* Cr3GaB4 (space group #47), +3.6% (001) biaxial strain: SevenNet-l3i5 (machine-learned potential) volume per atom 9 Å³ per atom
* AlGe2TaO6 (space group #123): DFT-LDA (remark: doubtful: it includes the strain energy of another functional's geometry) E_form -2.3 eV atom⁻¹
* body-centered tetragonal gallium: DFT (PBEsol) volume per atom 18 Å³ per atom; vs observed: Ga (Cmcm): volume 18.68 Å³/atom (257 K, diffraction)
* trigonal K3NaCr2O8, +2% (10-10) biaxial strain: DFT (PBEsol) volume per atom 16 Å³ per atom; vs observed: unstrained K3NaCr2O8 (P-3m1): volume 15.97 Å³/atom (diffraction)
* MnFePt6 (space group P4/mmm): r2SCAN meta-GGA (remark: doubtful) DOS(E_F) 0.650 states/eV per atom, spin polarization near the Fermi level 8.78 %
* Pt2Pb7Sn (space group #8), +0.5% (001) biaxial strain: DFT (PBEsol) distance from platinum to the furthest atom in its first coordination sphere 2.952 Å, strain component in the direction normal to (001) -0.509 %
* hafnium germanate (HfGeO4) (space group #115): HSE06@PBE theoretical bandgap 2.4 eV
* YCr5Fe7 (space group #44), +1% (001) biaxial strain: DFT (PBEsol) distance from chromium to the furthest atom in its first coordination sphere 2.631 Å, strain component in the direction normal to (001) -0.697 %